DFT results

* Cd1 O6 Sn2 Zn1 in R3, No. 146: MACE-MPA-0 (machine-learned potential) Hill-averaged shear modulus G_H 35.59 GPa, E_Hill 97.77 GPa, C11 248.1 GPa, C12 124.5 GPa, C13 74.92 GPa, C33 162.1 GPa
* Al2 In1 Sb3 in P3m1, No. 156: PET-OMAD-S (machine-learned potential) Hill-averaged shear modulus G_H 25.08 GPa, E_Hill 63.74 GPa, C11 84.27 GPa, C12 28.53 GPa, C13 24.89 GPa, C33 92.23 GPa
* Ag1 Li1 Nd2 Sb4 in P-4m2, No. 115: PET-OMat-S (machine-learned potential) Hill-averaged shear modulus G_H 30.69 GPa, E_Hill 77.92 GPa, C11 102.6 GPa, C12 47.27 GPa, C13 38.42 GPa, C33 67.93 GPa
* RuAl2 in Fddd: GGA-PBE Hill-averaged shear modulus G_H 103.4 GPa, E_Hill 257.5 GPa, ν (Hill average) 0.245, polycrystalline longitudinal elastic wave velocity v_l 7.077 km s⁻¹, S-wave velocity of the polycrystalline material 4.114 km s⁻¹, elastic-constant Debye temperature T_D 563.3 K [experiment: Debye temperature = 520 K (orthorhombic TiSi2 type, ceramic, from elastic constants, ultrasonic pulse echo)]
* Al1 Ga1 Sb2 in P-4m2, No. 115: GGA-PBE Hill-averaged shear modulus G_H 29.31 GPa, E_Hill 73.09 GPa, C11 92.25 GPa, C12 18.01 GPa, C13 34.26 GPa
* Al1 B4 N4 P1 in R3m, No. 160: PET-OMat-S (machine-learned potential) Hill-averaged shear modulus G_H 165.5 GPa, E_Hill 405.6 GPa, C11 440.2 GPa, C12 134.8 GPa, C13 109.1 GPa, C33 653.4 GPa
* InGa2As3 in P3m1: GGA-PBE (remark: doubtful) Hill-averaged shear modulus G_H 30.28 GPa, E_Hill 76.80 GPa, C11 96.38 GPa, C12 39.12 GPa, C13 27.24 GPa, C33 116.7 GPa
* Br3 F3 La2 in P-6, No. 174: PET-MAD-S 1.6 (machine-learned potential) Hill-averaged shear modulus G_H 18.06 GPa, E_Hill 49.05 GPa, C11 82.75 GPa, C12 39.48 GPa, C13 41.96 GPa, C33 112.6 GPa
* La2 O6 Sc1 Y1 in P21/c, No. 14: r²SCAN Hill-averaged shear modulus G_H 72.89 GPa, E_Hill 189.2 GPa
* Ba1 Cd1 H2 Sn1 in P3m1, No. 156: GGA-PBEsol (remark: doubtful: differences from other cells or methods may come from unequal k-meshes, smearings or other settings) Hill-averaged shear modulus G_H 31.55 GPa, E_Hill 74.52 GPa, C11 104.4 GPa, C12 27.32 GPa, C13 19.55 GPa, C33 43.10 GPa
* Ag3 As1 Li3 P1 in P3m1, No. 156: MACE-MPA-0 (machine-learned potential) Hill-averaged shear modulus G_H 17.77 GPa, E_Hill 48.11 GPa, C11 92.89 GPa, C12 57.92 GPa, C13 26.04 GPa, C33 92.64 GPa
* Co1 Fe3 Ni8 in Pmmm, No. 47: PET-OMat-S (machine-learned potential) Hill-averaged shear modulus G_H 95.32 GPa, E_Hill 240.8 GPa
* Heusler Ru2HfSn: MACE-MPA-0 (machine-learned potential) Hill-averaged shear modulus G_H 107.0 GPa, E_Hill 276.4 GPa, C11 338.6 GPa, C12 162.5 GPa, C44 121.8 GPa, ν (Hill average) 0.292
* Ge1 Ir1 Ni3 Si3 in Pm, No. 6: SevenNet-0 (machine-learned potential) Hill-averaged shear modulus G_H 36.21 GPa, E_Hill 101.2 GPa, ν (Hill average) 0.398, polycrystalline longitudinal elastic wave velocity v_l 5.081 km s⁻¹, S-wave velocity of the polycrystalline material 2.090 km s⁻¹, elastic-constant Debye temperature T_D 298.3 K
* Cd1 Hg1 Se3 Zn1 in C2221, No. 20: PET-OMat-S (machine-learned potential) Hill-averaged shear modulus G_H 18.23 GPa, E_Hill 48.40 GPa, maximum zone-centre phonon frequency ω_max of the modelled cell 192.9 cm-1, relative energy vs. Imm2 ordering 0.195 meV atom⁻¹, ν (Hill average) 0.328, polycrystalline longitudinal elastic wave velocity v_l 3.417 km s⁻¹
* Hf1 O6 Se2 in P21/c, No. 14: SevenNet-l3i5 (machine-learned potential) Hill-averaged shear modulus G_H 17.63 GPa, E_Hill 44.63 GPa, ν (Hill average) 0.266, polycrystalline longitudinal elastic wave velocity v_l 3.415 km s⁻¹, S-wave velocity of the polycrystalline material 1.928 km s⁻¹, elastic-constant Debye temperature T_D 249.2 K
* rutile nickel difluoride: MACE-MPA-0 (machine-learned potential) Hill-averaged shear modulus G_H 33.20 GPa, E_Hill 89.80 GPa [experiment: shear modulus = 45.9 GPa]
* Se5 Te1 Zn6 in R3, No. 146: Stillinger-Weber (force field) Hill-averaged shear modulus G_H 31.93 GPa, E_Hill 83.17 GPa, C11 115.1 GPa, C12 50.27 GPa, C13 45.18 GPa, C33 119.5 GPa
* As1 Ga5 P4 in R3m, No. 160: PET-MAD-S 1.6+D3(BJ) (machine-learned potential) Hill-averaged shear modulus G_H 48.17 GPa, E_Hill 119.8 GPa, C11 150.7 GPa, C12 46.02 GPa, C13 36.15 GPa, C33 162.0 GPa
* Hg1 Mg1 S2 in R3m, No. 160: PET-MAD-S 1.6 (machine-learned potential) Hill-averaged shear modulus G_H 16.06 GPa, E_Hill 43.99 GPa, C11 83.08 GPa, C12 46.55 GPa, C13 39.53 GPa, C33 87.33 GPa
* Ca3 O4 Pb1 in C2/m, No. 12: MACE-MPA-0 (machine-learned potential) Hill-averaged shear modulus G_H 57.92 GPa, E_Hill 145.3 GPa, ν (Hill average) 0.254, polycrystalline longitudinal elastic wave velocity v_l 5.744 km s⁻¹, S-wave velocity of the polycrystalline material 3.298 km s⁻¹, elastic-constant Debye temperature T_D 439.7 K
* C2 Hf2 N1 Nb1 in I4mm, No. 107: PET-MAD-S 1.6 (machine-learned potential) Hill-averaged shear modulus G_H 164.3 GPa, E_Hill 400.5 GPa, C11 472.4 GPa, C12 187.6 GPa, C13 77.16 GPa, C33 509.8 GPa
* Al2 Ga1 P3 in I-4m2, No. 119: PET-MAD-S 1.6 (machine-learned potential) Hill-averaged shear modulus G_H 47.92 GPa, E_Hill 119.7 GPa, C11 152.7 GPa, C12 27.35 GPa, C13 58.22 GPa, C33 122.6 GPa
* tetragonal thallium monoselenide: PET-OMat-S (machine-learned potential) Hill-averaged shear modulus G_H 7.67 GPa, E_Hill 20.42 GPa, C11 29.67 GPa, C12 13.28 GPa, C13 10.78 GPa, C33 56.73 GPa